DFT results

trigonal SrIrRhO6 in P312 by AM05 -> density of states within about 0.2 eV of the Fermi energy 0.842 states/eV per atom, spin polarization ratio near the Fermi energy 16.40 %, maximum atom-resolved spin moment 0.482 Bohr magnetons
Bi4S4I3Cl in P3m1 by r2SCAN+D3(BJ) -> CBM effective mass 0.82 m_e
trigonal PbV2O6 (lead metavanadate) in P-31m by PBEsol -> compression modulus 105 GPa; vs lab value: PbV2O6 (Pnma): bulk modulus 86.1 GPa (synchrotron powder X-ray diffraction under pressure in neon)
triclinic MgAgGaSe2S in P1 by DD-PBE0 -> calculated lowest direct band-gap energy E_dir 1.760 eV
tetragonal NaCuC2 in P4/mmm, +1% isotropic strain within the (110) plane by HSE06 -> calculated lowest direct band-gap energy E_dir 2.242 eV
Ta2NbIn in P4/mmm, on the lattice of Zr2NbIn by r2SCAN (remark: doubtful) -> Fermi velocity averaged over the Fermi surface 3.505 10⁵ m/s, intraband plasma energy for polarisation parallel to the c axis 2.425 eV, ρ_0λ along c 34.73 10⁻¹⁶ Ω m²
Cs2AgIrCl6 in P-3m1 by MS-PBEl -> E_f -1.1 eV/atom
LiCo2Si in Fm-3m by HSE06 -> volume per atom 10 A^3/atom
hexagonal Hf2Se (dihafnium selenide) in P63/mmc by MS-PBEl -> volume per atom 21 A^3/atom
cubic TaRh2Cu in Fm-3m by r2SCAN-L -> E_f -0.4 eV/atom
trigonal ZrGeS3Te in P3m1 by rVV10 -> volume per atom 24 A^3/atom
rhombohedral ordered In0.2Ga0.6Al0.2Sb in R3m, +1% isotropic strain within the (0001) plane by PBEsol -> calculated electronic band gap 0.0 eV
rhombohedral ordered CdPbSe0.5Te1.5 in R3m by r2SCAN -> CBM effective mass 0.61 m_e
orthorhombic NbCu5 in Cmmm by r2SCAN -> density ρ 8.957 g/cc, mean nearest-neighbour (NN) spacing 2.519 Å, unit-cell parameter a 4.322 Å, lattice parameter b 8.111 Å, length of lattice vector c 4.343 Å, average distance from the Cu site to its 12 nearest neighbors 2.662 Å
rhombohedral ordered SnSe0.5S1.5 in R-3m, +1.2% isotropic strain within the (0001) plane by r2SCAN (remark: doubtful) -> one-third of the trace of the high-frequency dielectric tensor 6.815, long-wavelength index of refraction (isotropic average) 2.611
orthorhombic TiAu3 in Fmmm by PBEsol -> volume per atom 17 A^3/atom
body-centered cubic niobium metal, uniaxial strain ∥ [001]: -1.5% by BLYP -> volume per atom 19 A^3/atom; vs lab value: unstrained Nb (Im-3m): volume 17.98 Å³/atom (diffraction)
tetragonal TaGe2 (tantalum digermanide) in I4/mmm by LDA -> calculated electronic band gap 0.0 eV; vs lab value: TaGe2 (C40, P6222): band gap 0 eV (a metal, no gap)
monoclinic Au5Sn in C2 by PBEsol -> lowest optical phonon frequency at Γ (imaginary shown as negative) 43.15 cm-1
tetragonal Zr2Au in I4/mcm by rev-vdW-DF2 -> calculated electronic band gap 0.0 eV
orthorhombic RuRh2 in Immm by MS2 -> density of states within about 0.2 eV of the Fermi energy 0.895 states/eV per atom, Fermi velocity averaged over the Fermi surface 5.084 10⁵ m/s
AgHg2GaS4 in I-42m by HISS+SOC -> CBM effective mass 0.15 m_e
Y2Ga3Al3 in Pmmm by HSE06 -> lowest optical phonon frequency at Γ (imaginary shown as negative) 91.68 cm-1
LaYBi in P4/nmm by r2SCAN -> volume per atom 33 A^3/atom